Task: estimate the DFT-r2SCAN result for Nb2CaO4 in Pbcm.
Answer: volume 12.6 Å³/atom
In experiments on it, the volume is 12.55 Å³/atom (diffraction).

Q: What does r²SCAN+rVV10 give for IrPt2S6 in C2/m?
A: The calculated monolayer band gap is 0.00 eV.

Task: estimate the r²SCAN+rVV10 result for InSbS in C2/m.
Answer: calculated direct gap Eg^dir 1.55 eV and calculated fundamental gap including spin–orbit effects 1.07 eV

Task: estimate the r²SCAN+rVV10 with HSE06 band edges result for an As_Te center in GaBiTe in Cm (2a position (0.25, 0, 0.68), optimal growth conditions for forming this defect).
Answer: formation energy at the VBM for charge state 0 1.13 eV and formation energy at the VBM for charge state -1 1.24 eV

Task: estimate the r²SCAN+rVV10 with HSE06 band edges result for a H_i center in 2H-gallium antimonide.
Answer: (-1/+1) thermodynamic transition level above the valence band edge 0.13 eV and (-1/+1) thermodynamic transition level below the conduction band edge 0.61 eV

Task: estimate the r²SCAN+rVV10 with HSE06 band edges result for a Te_Mo center in molybdenum ditelluride (MoTe2) in P-6m2 (2h site at (1/3, 2/3, 0.32)).
Answer: number of unpaired electrons (q = +1) 1, number of unpaired electrons (q = 0) 0.00, number of unpaired electrons (q = -1) 1 and number of unpaired electrons (q = -2) 0.00

Q: What does DFT-HSE06 give for a Fe_Mg center in Mg3Cs4H10 in Cmce (Wyckoff position 4a (0, 0, 0))?
A: The (0/+1) thermodynamic transition level above the valence band edge is 2.30 eV, the (0/+1) thermodynamic transition level below the conduction band edge is 1.97 eV, the (-1/0) thermodynamic transition level above the valence band edge is 3.91 eV and the (-1/0) thermodynamic transition level below the conduction band edge is 0.36 eV.

Task: estimate the r²SCAN with HSE06 band edges result for F on O's site in Zn3(AsO4)2 in P21/c (site 4e at 0.28 0.64 0.47, in the growth that favours it most).
Answer: formation energy at the VBM for charge state +1 -1.60 eV and formation energy at the VBM for charge state -1 4.98 eV

Task: estimate the r²SCAN with HSE06 band edges result for a N_O center in barium pyrosulfate (BaS2O7) in P-1 (2i site at (0.17, 0.52, 0.83), under the growth conditions most favorable for the defect).
Answer: formation energy at the VBM for charge state +1 2.79 eV, formation energy at the VBM for charge state 0 3.22 eV and formation energy at the VBM for charge state -1 5.73 eV

Task: estimate the DFT-r2SCAN result for the (10-10) surface of CaNi4B in P6/mmm (ending in Ca2Ni2 over NiB).
Answer: work function φ 3.50 eV

Task: estimate the DFT-HSE06 result for the As_N–Zn_Ga pair in wurtzite gallium nitride in P6_3mc (remark: As_N–Zn_Ga(+3) can rearrange into a lower defect; As_N–Zn_Ga can rearrange into a lower defect).
Answer: binding energy (isolated defects minus complex) for As_N• + Zn_Ga× + 2 h⁺ -> (As_N-Zn_Ga)••• 1.64 eV

Task: estimate the DFT-r2SCAN result for a (110)-oriented surface of lanthanum hexaboride (LaB6) in Pm-3m (a half-occupied layer of LaB2 termination above 2 B).
Answer: directionally averaged tensile surface stress 0.9 N/m

Q: What does r²SCAN with HSE06 band edges give for a Sr_Ba center in rock-salt barium oxide (at the allowed chemical potentials that minimize its formation energy)?
A: The defect formation energy with EF halfway between the VBM and CBM is 0.02 eV.

Task: estimate the r²SCAN with HSE06 band edges result for a N_O center in scheelite zirconium germanate (at the allowed chemical potentials that minimize its formation energy).
Answer: defect formation energy with EF halfway between the VBM and CBM 2.45 eV

Q: What does DFT-r2SCAN give for a self-localized hole in half-Heusler PdScSb (remark: no self-trapped carrier was found)?
A: The polaron binding energy is 0.00 eV.

Task: estimate the r²SCAN with HSE06 band edges result for a V_Y center in Cu3Y3Sb4 in I-43d.
Answer: (-1/0) thermodynamic transition level above the valence band edge 0.01 eV, (-1/0) thermodynamic transition level below the conduction band edge 0.61 eV, (-3/-1) thermodynamic transition level above the valence band edge 0.24 eV and (-3/-1) thermodynamic transition level below the conduction band edge 0.39 eV

Task: estimate the r²SCAN+rVV10 result for a random substitutional alloy of Pb0.233Y0.767Te in Fm-3m (remark: The cell didn't keep the structure that is given, since its atoms moved up to 2.3 Å from their sites, the atoms of one kind of site moved 0.50 Å together and it was strained by 5%, so its values are those of a distorted form).
Answer: mean bond length dav(Pb–Te) 3.72 angstrom and mean bond length dav(Y–Te) 3.21 angstrom

Q: What does r²SCAN+rVV10 give for Ba4AsO in Cm?
A: The volume is 44.6 Å³/atom.

Q: What does r²SCAN+rVV10 give for a (100)-oriented surface of Ba5P4 in Pnma (2 Ba termination above 2 Ba and P, from the bulk band edges)?
A: The ionization potential (IP) is 2.21 eV.

Q: What does DFT-HSE06 give for Mn migration by the interstitial mechanism in In2O3 (bixbyite, charge +3, unpaired electrons: 4) (remark: r2SCAN's barrier changed by +0.40 eV from the smaller supercell to the larger, so it may not be converged in the cell's size; r2SCAN's value in the smaller cell, where this and the later corrections are taken, differs from the larger cell's by 0.40 eV; this method missed its lab check)?
A: The migration energy for three-dimensional diffusion is 0.74 eV.

Q: What does DFT-r2SCAN give for a (010)-oriented surface of ZnGeAsP in Cc (ZnGeAsP termination above ZnGeAsP)?
A: The E_surf is 0.81 J m-2.

Task: estimate the r²SCAN+rVV10 result for USeCl in P-1.
Answer: saturation magnetization 0.41 T

Q: What does r²SCAN+rVV10 with HSE06 band edges give for Mn on Ag's site in K3Ag3As2 in R-3m?
A: The number of unpaired electrons (q = +1) is 5 and the number of unpaired electrons (q = 0) is 4.

Q: What does DFT-r2SCAN give for a (112)-oriented surface of Sn4AlAg3Ba2 in P-4m2 (AgSn termination above Ba2AgAlSn2)?
A: The directionally averaged tensile surface stress is 0.5 N/m.